Within PBEsol0, Sc_Y[0] in GaSc2YN4 [No. 160] (32-atom cell) is found to have a calculated width of the largest electronic gap close to EF of 2.210 eV and a calculated energy of the lowest unoccupied state relative to the highest occupied state of 2.210 eV.
Within PET-OMat-S (machine-learned potential), InTlGeCl3I3 [No. 160] is found to have a maximum phonon frequency at Γ (simulation cell) of 272.5 cm-1.
ordered Hf0.5Zr0.5NiSn [No. 160] was studied in DFT (PBE) (remark: without LO-TO splitting), where its highest phonon wavenumber at q = 0 (without LO–TO splitting) equals 223 cm-1.
A 2D sheet of PtTe [No. 166] (4 layers) was studied in r2SCAN+rVV10, where its cleaving energy equals 0.7 J m⁻².
Within r2SCAN meta-GGA, a neutral O vacancy (site 3 of 3) in Ru3IrO8 [C2/m] (24-atom cell) is found to have a density of states within about 0.4 eV of the Fermi energy of 0.547 states/eV per atom.
Bi2Hg3S2Cl8 [No. 12] was studied in HSE06@PBE, where its calculated width of the largest electronic gap close to EF equals 4.033 eV and its calculated energy of the lowest unoccupied state relative to the highest occupied state equals 4.033 eV. Experiment gives it a band gap of 3.26 eV (optical measurement).
the AlGa3N3P (010) surface [No. 8] (6.7 Å film) was studied in r2SCAN meta-GGA, where its electron affinity equals 3.5 eV.
A neutral Sb vacancy (site 2 of 2) in GeSb2Se4 [R3m] (28-atom cell, from the pure elements) was studied in PET-OMAD-S (machine-learned potential) (remark: doubtful: it includes the strain energy of another functional's geometry), where its energy of formation equals 1.0 eV.
Within PBE+D4, a 2D sheet of Tl2O (thallium(I) oxide) [No. 166] (1 layer) is found to have an electron affinity of 3.8 eV.
The (0001) surface of hexagonal diamond Si [P63/mmc] (6.3 Å film, hydrogen-capped) was studied in DFT (PBE), where its calculated electronic band gap equals 1.2 eV. When bulk Si (4-layer polytype, P63/mmc) is measured, the band gap is 1.2 eV (optical transmission).
Sc2GeSiO7 [No. 8] was studied in DFT (PBEsol), where its Hill shear modulus equals 59.16 GPa, its isotropic Young's modulus in the Voigt–Reuss–Hill (VRH) scheme equals 156.7 GPa, its Poisson's ratio from the Hill-averaged bulk and shear moduli equals 0.325, its longitudinal wave speed cL in a polycrystal equals 7.719 km/s, its speed of sound (shear waves, polycrystal) equals 3.933 km/s and its θD from the mean sound velocity equals 574.0 K.
Within PET-MAD-S 1.6 (machine-learned potential), Sn2Bi2AuPt3 [No. 156] is found to have a formation enthalpy of -0.3 eV atom⁻¹.
Within optB88-vdW, Ge_Si[0] (4-fold site) in Si2CGe [No. 156] (36-atom cell, from the pure elements) (remark: doubtful: it includes the strain energy of another functional's geometry) is found to have an energy of formation of 0.7 eV.
Y2Sc3N5 [Immm] was studied in revPBE, where its calculated energy of the lowest unoccupied state relative to the highest occupied state equals 0.043 eV.
Within DFT-LDA, a (111) slab of Cs2GeCl6 (cesium hexachlorogermanate) (about 11 Å thick, with Cu for the outermost Cs) (remark: doubtful: the gap is so narrow that the bands may be crossed or inverted) is found to have a calculated smallest direct gap of 0.069 eV.
Within WC, the (0001) surface of CoIr2 [P-3m1] (19.1 Å film) (remark: doubtful: it includes the strain energy of another functional's geometry) is found to have a specific surface energy of 2.2 J m⁻².
Within DFT (PBEsol), N_O in a sheet of CdH2O2 (1 in 14) is found to have a substitution energy of 4.5 eV.
Within DFT (PBE), the (010) surface of TaNbAsP [Imm2] (3.4 Å film) is found to have an electron affinity of 4.7 eV.
Cl substituting for O (next to 1 Mn and 2 Ru) in RuMnO4 [Cmmm] (6.25% Cl) was studied in DFT (PBEsol) (remark: doubtful), where its density of states within about 0.4 eV of the Fermi energy equals 0.532 states/eV per atom, its spin polarization around the Fermi energy equals 2.65 %, its net spin magnetisation per cell equals 6.029 Bohr magnetons and its largest single-site spin moment (m_max) equals 2.506 Bohr magnetons.
Within CHGNet 0.3.0 (machine-learned potential), the Co2BaAs2 (101) surface [No. 139] (11.1 Å film) is found to have a specific surface energy of 0.6 J m⁻².
Within DFT (PBEsol), NiPdCo [No. 156] is found to have a formation enthalpy of 0.1 eV atom⁻¹.
Au_Ag (site 3 of 5) in Sn2CuAg5 [No. 6] (20% Au) was studied in DFT-LDA, where its density of states within about 0.4 eV of the Fermi energy equals 0.262 states/eV per atom.
Within r2SCAN meta-GGA, IrNi3GeSi3 [Pm] is found to have a density of states within about 0.4 eV of the Fermi energy of 0.265 states/eV per atom.
Within PBE0@PBE, the β-silicon nitride (0001) surface (4.4 Å film) is found to have a calculated electronic band gap of 3.3 eV. Experiment gives bulk Si3N4 (amorphous) a band gap of 5.0 eV (298 K).
Within PET-MAD-S 1.6 (machine-learned potential), TaNbN [P31m] is found to have a formation enthalpy of -1.1 eV atom⁻¹.
The (100) surface of Li2GeO3 [Cmc21] (9.7 Å film) was studied in PBE+D3(BJ) (remark: doubtful: it includes the strain energy of another functional's geometry), where its specific surface energy equals 0.9 J m⁻².
Within DFT (PBE), the (10-10) surface of cinnabar-type HgSe [P3121] (13.5 Å film) is found to have a VBM depth below vacuum of 5.6 eV. As measured, HgSe (F-43m) has an ionisation energy of 5.8 eV (photoelectric threshold).
Cu5Au2 [No. 12] was studied in PET-OMat-S (machine-learned potential), where its incompressibility equals 135 GPa.
ordered In0.2Al0.3Ga0.5N [No. 6] was studied in DFT (PBEsol) (remark: doubtful), where its hole conductivity effective mass (directional harmonic mean) equals 0.498 m_e.
Within PW91, a 2D sheet of HfSTe (remark: doubtful) is found to have an E_vac − EF of 4.8 eV.
Within DFT (PBE), NiRuGe4 [No. 166] is found to have a cell parameter a of 4.128 Å and a cell length c of 20.30 Å.
the Fe3Co (110) surface [No. 123] (7.9 Å film) was studied in DFT (PBE), where its density of states within about 0.2 eV of the Fermi energy equals 0.796 states/eV per atom, its spin polarization around the Fermi energy equals -32.81 % and its largest single-site spin moment (m_max) equals 2.694 Bohr magnetons.